Computed values

Crystal	Space group	System	Functional	Remark	Result	observed
Ni2AgCuIn2	P3m1	-	r2SCAN meta-GGA	-	length of lattice vector a 4.363 Å; c-axis length 5.500 Å; mass density 9.495 g/cm³; average nearest-neighbor distance ⟨d_NN⟩ 2.617 Å; closest atom–atom distance 2.554 Å	-
Nb2Rh3Ni3	Pmmm	neutral Rh-on-Ni antisite (next to 4 Nb, 2 Ni and 6 Rh), 32-atom cell	HSE06 hybrid DFT	-	DOS within ~0.4 eV of E_F 0.438 states/eV per atom	-
SiBi3O7	P6_3	neutral V_O (1-fold site), 44-atom simulation cell, with respect to the elemental phases	r²SCAN+rVV10	-	formation enthalpy 2.21 eV	-
Ba4Ag2O(010) surface	P2_1/m	11.7 Å thick film	DFT (PBEsol)	-	vacuum work function 2.27 eV	-
Na2ScSbSeS3	Pm	-	HSE06 hybrid DFT	doubtful: it includes the strain energy of another functional's geometry	alloy formation enthalpy from the P2/m parent compounds Na2ScSbSe4 and Na2ScSbS4 7.083 meV per atom	-
Ti2MoCu	Fm-3m	neutral V_Ti, simulation box of 32 atoms	r²SCAN+D3(BJ)	-	DOS within ~0.4 eV of E_F 0.738 states/eV per atom	-
TaWN	P31m	(10-10) surface, 18.0 Å film	r²SCAN+D3(BJ)-ATM	-	vacuum work function 4.26 eV	-
CsSnSb	P6_3mc	Bi_Sb, 1 in every 8 substituted	DFT (PBEsol)	-	energy of substitution 0.17 eV	-
NaGaAs(001) surface	C2/m	7.1 Å thick film	vdW-DF-C09	-	ionization potential (IP) 2.89 eV	-
ZrSnS3Se	Pmn2_1	two-dimensional crystal, 3L	DFT-LDA	doubtful	E_vac − E_CBM 6.39 eV	-
SO3	P2_1/c	Se_S, 1 in every 8 substituted	r²SCAN+rVV10	-	energy of substitution 3.08 eV	-
Hf4AlC2Te	P-6m2	neutral Hf_Al, simulation box of 32 atoms	MGGAC	-	DOS within ~0.4 eV of E_F 0.357 states/eV per atom	-
CdHgZn2S4	Pm	neutral V_S (next to 1 Cd, 2 Hg and 1 Zn), 32-atom simulation cell, with respect to the elemental phases	AM05	doubtful: it includes the strain energy of another functional's geometry	formation enthalpy 1.95 eV	-
Sr2Ag2ZrS5	C2/m	neutral Zr_Sr, simulation box of 30 atoms	HSE06 hybrid DFT	-	calculated energy separation between the highest filled and lowest empty states 0.896 eV	-
Ti3Rh2In3	P-62m	neutral B_i, simulation box of 24 atoms	HSE06 hybrid DFT	-	DOS within ~0.4 eV of E_F 0.453 states/eV per atom	-
MgLaNi2Si2	P-3m1	-	r2SCAN meta-GGA	-	DOS within ~0.2 eV of E_F 0.603 states/eV per atom	-
Fe5Ir(100) surface	Cmmm	4.0 Å thick film	r2SCAN meta-GGA	-	calculated bandgap energy 0.00 eV	-
Pt3GeBi5	P31m	-	PET-OMAD-S (machine-learned potential)	-	second-order elastic constant C44 13.56 GPa; Poisson's ratio (Voigt–Reuss–Hill average) 0.350; longitudinal sound speed in the polycrystalline material 2.670 km/s; transverse sound velocity v_t of the polycrystalline aggregate 1.284 km/s; elastic Debye temperature θ_D 148.2 K	-
FeRhPd(100) surface	P4/nmm	6.7 Å thick film	DFT-LDA	-	vacuum work function 4.45 eV	-
LaFeSi2(11-20) surface	R-3m	5.9 Å thick film	v2-sregTM	doubtful	DOS within ~0.2 eV of E_F 1.017 states/eV per atom	-
orthorhombic FeB4	-	-	HISS	-	calculated bandgap energy 0.00 eV	band gap = 0 eV (a metal, no gap)
UIr3	Pm-3m	(111) surface, 9.2 Å film	MVS	-	DOS within ~0.2 eV of E_F 1.226 states/eV per atom	-
černýite (Cu2CdSnS4)	-	Ge_S, 1 in every 16 substituted	MACE-MPA-0 (machine-learned potential)	-	energy of substitution 1.57 eV	-
Co6AlGe	P4/mmm	neutral V_Co (site 3 of 3), 32-atom simulation cell, with respect to the elemental phases	vdW-DF-C09	doubtful: it includes the strain energy of another functional's geometry	formation enthalpy 0.53 eV	-